DFT results

We ran PET-OMat-S (machine-learned potential) on TiWCN (#160) and found that its B_0 is 294 GPa.
When IrPdPt2Si4 (#6) (in the unit cell of Pt2PdNiSi4) is calculated with GGA-PBE, the near-Fermi-level density of states (DOS, window half-width ≈ 0.2 eV) is 0.236 states/eV per atom.
When ordered Mg1.5Zn1.5Ga2N4 (#5) is calculated with PET-OMat-S (machine-learned potential), the VRH shear modulus G is 42.46 GPa, the isotropic Young's modulus in the Voigt–Reuss–Hill (VRH) scheme is 110.3 GPa, the ν_VRH is 0.299, the longitudinal sound speed in the polycrystalline material is 5.454 km s⁻¹, the isotropic aggregate V_S is 2.919 km s⁻¹ and the Debye temperature Θ_D from the average sound velocity is 421.4 K.
When ordered In0.4Al0.6P0.8As0.2 (#160) is calculated with GGA-PBEsol, the B_0 is 75 GPa.
We ran GGA-PBE on Ag2TaNbO6 (R3) (+2% biaxial strain in the (0001) plane) and found that its ε_zz (z normal to the (0001) plane) is -1.842 %.
When InGaSe2 (R3m) (+2% biaxial strain in the (0001) plane) is calculated with PBE+D3(BJ), the cell volume per atom is 27.3 Å^3/atom.
We ran PET-MAD-S 1.6 (machine-learned potential) on CuO (P42/mmc) (-1% uniaxial strain along [110]) and found that its lowest zone-center optical phonon frequency (negative if imaginary) is 170.2 cm-1.
When SbPF10 (#2) is calculated with PBE+D3(BJ), the cell volume per atom is 14.1 Å^3/atom.
When IrFeReTi (#99) is calculated with LDA (remark: doubtful), the near-Fermi-level density of states (DOS, window half-width ≈ 0.2 eV) is 0.909 states/eV per atom and the spin polarisation of the electronic states near the Fermi level is 7.00 %.
We ran GGA-PBE on NbBiSr2O6 (#123) (under 10 GPa) and found that its calculated bandgap energy is 0.00 eV.
We ran optB88-vdW on NbWTe4 (#11) and found that its E_form is -0.19 eV/atom.
We ran GGA-PBEsol on TiSe2 (P42/nmc) (at 8 GPa) and found that its unit-cell edge length a is 4.303 Å, its cell length c is 6.184 Å, its ρ_calc is 5.970 g/cm3, its mean nearest-neighbour distance is 2.502 Å and its average Se-site bond length (2 nearest neighbors) is 2.502 Å. Measurements on TiSe2 (hexagonal, P-3m1) at ambient pressure find a density of 5.26 g/cm³.
When copper antimony disulphide (#62) (-0.5% uniaxial strain parallel to [001]) is calculated with RPBE, the cell volume per atom is 22.2 Å^3/atom. Experimentally, unstrained CuSbS2 (Pnma) has a volume of 20.69 Å³/atom (diffraction).
We ran PBE+U on AlGaCo2O5 (#194) and found that its E_form is -2.04 eV/atom.
We ran PBE+D3(BJ) on Sn2PtS6 (P-3m1) and found that its E_form is -0.50 eV/atom.
We ran GGA-PBE on NbAlPb2O6 (#123) (-1% biaxial strain parallel to (001)) and found that its lowest zone-center optical phonon frequency (negative if imaginary) is -98.50 cm-1.
We ran GGA-PBEsol on Pt5PdGe2Si (Amm2) and found that its unit-cell edge length a is 3.561 Å, its unit-cell parameter b is 11.40 Å, its cell length c is 6.577 Å, its ρ_calc is 15.62 g/cm3, its mean nearest-neighbour distance is 2.486 Å and its shortest Pd–X distance (X in the first shell) is 2.547 Å.
When a sheet of ZrSnS4 (+0.5% biaxial strain in its plane) is calculated with HSE06@PBE, the electron affinity is 6.00 eV.
We ran PET-OMat-S (machine-learned potential) on LiCuCl2 (P3m1) and found that its E_form is -1.25 eV/atom.
When NiMnF4 (#65) (+0.75% biaxial strain parallel to (100)) is calculated with GGA-PBEsol, the net magnetic moment μ is 0.50 μB per atom.
We ran PET-OMAD-S (machine-learned potential) on Mo3SnTe8 (P-6m2) (remark: doubtful: it includes the strain energy of another functional's geometry) and found that its E_form is -0.15 eV/atom.
When ordered Ge0.75Si0.25O2 (#71) is calculated with rigid-ion Morse (force field), the cell volume per atom is 9.1 Å^3/atom.
When SnPtMgLi (#216) is calculated with WC, the E_form is -0.68 eV/atom.
We ran GFN1-xTB (tight binding) on Ge3C (#31) (remark: without LO-TO splitting) and found that its maximum zone-center phonon frequency (no LO-TO splitting) is 506 cm-1.